Simulation summary

According to DD-RSH-CAM, SrPb5Te6 (space group C2/m) (+1.5% biaxial strain in the (010) plane) has a calculated band gap Eg of 1.43 eV.
According to HISS, NiAsS (space group Pmn21) has a calculated band gap Eg of 0.00 eV.
At the DFT (LDA) level, Cd4SnSe5 (space group No. 82) (+1% biaxial strain in the (001) plane) shows a calculated band gap Eg of 1.37 eV.
At the DFT (LDA) level, Sn3Pb3S2Se4 (space group C2) (+1% biaxial strain in the (010) plane, other dimensions held) shows a calculated band gap Eg of 0.00 eV.
At the DFT-PBEsol level, AuInI2 (space group No. 12) (+0.5% uniaxial strain along [100]) (remark: doubtful: the gap is so narrow that the bands may be crossed or inverted) shows a calculated band gap Eg of 0.04 eV.
At the WC+SOC level, In4BiNi (space group No. 123) shows a calculated band gap Eg of 0.00 eV.
At the hybrid DFT (HSE06) level, InIrHfMg (space group No. 216) shows a calculated band gap Eg of 1.17 eV.
According to DFT-PBEsol, AlSc2Y2N5 (space group No. 71) has a calculated band gap Eg of 0.23 eV.
According to mBEEF, post-perovskite MgGeO3 has a calculated band gap Eg of 3.62 eV. As measured, MgGeO3 (Pbca) has an optical gap of 5.68 eV (polycrystal, 295 K, diffuse reflectance).
According to vdW-DF3-opt1, Sr3CaSn2O8 (space group Pm) has a calculated band gap Eg of 2.53 eV.
At the DD-r²SCANH+SOC level, Cs4TlBr5 (space group I4) shows a calculated band gap Eg of 6.07 eV.
According to rev-vdW-DF2, cubic NO2 (space group No. 204) has a calculated band gap Eg of 2.69 eV.
At the hybrid DFT (HSE06) level, Pd2Au3 (space group No. 71) shows a calculated band gap Eg of 0.00 eV.
At the WC level, Pd2P4S5O7 (space group No. 1) shows a calculated band gap Eg of 1.24 eV.
At the AM05 level, TlLaO3 (space group No. 194) (on the lattice of LaInO3) shows a calculated band gap Eg of 1.34 eV.
According to SG4, ordered Cd0.25Hg0.5Zn0.25Te (space group No. 82) (remark: doubtful: the gap is so narrow that the bands may be crossed or inverted) has a calculated band gap Eg of 0.08 eV.
At the DSH level, AlZnCsF6 (space group No. 149) shows a calculated band gap Eg of 12.27 eV.
According to M06-SX, Nb2TaHfN4 (space group No. 99) has a calculated band gap Eg of 0.00 eV.
At the hybrid DFT (HSE06) level, Cd3Zn5S6Se2 (space group P3m1) shows a calculated band gap Eg of 1.84 eV.
According to HISS+SOC, InZnScLu (space group No. 139) (-1.5% biaxial strain in the (110) plane) has a calculated band gap Eg of 0.00 eV.
According to hybrid DFT (HSE06), TaMo2Si3 (space group No. 38) has a calculated band gap Eg of 0.00 eV.
According to rMS-RPBEl, AlBiPAs (space group No. 115) (on the lattice of TlAlPAs) has a calculated band gap Eg of 0.00 eV.
At the r²SCAN+rVV10 level, Sc2Sn2Te5 (space group No. 164) shows a calculated band gap Eg of 0.17 eV.
At the hybrid DFT (HSE06) level, Cs2CaCdSb2 (space group P-4m2) shows a calculated band gap Eg of 1.24 eV.
At the HISS level, Ga2InB2P5 (space group No. 160) (at 1.5 GPa) shows a calculated band gap Eg of 1.12 eV.
According to hybrid DFT (HSE06), ideal β-cristobalite GaPO4 has a calculated band gap Eg of 6.48 eV. Experimentally, GaPO4 (P3121) has a band gap of 7.1 eV.
According to ωB97X, Pb2CdSn3S6 (space group C2/m) (remark: doubtful) has a calculated band gap Eg of 5.08 eV.
At the hybrid DFT (HSE06) level, YScGaN3 (space group P3m1) (+1.5% uniaxial strain along [1-100], other dimensions held) shows a calculated band gap Eg of 1.81 eV.
At the DFT (r2SCAN) level, low-pressure Mg3BN3 (+1.5% biaxial strain in the (0001) plane, other dimensions held) shows a calculated band gap Eg of 1.71 eV.
According to DD-RSH-CAM, c-Zr3N4 has a calculated band gap Eg of 1.54 eV. As measured, it has a band gap of 1.6 eV (cubic (c-Zr3N4)).
According to revPBE0, ordered Mg0.25Hg0.75Te (space group No. 38) (on the lattice of CdHg3Te4) has a calculated band gap Eg of 1.10 eV.
At the PBEsol+D3(BJ) level, ordered Mg0.5Zn0.25Cd0.25Se (space group No. 82) shows a calculated band gap Eg of 1.62 eV.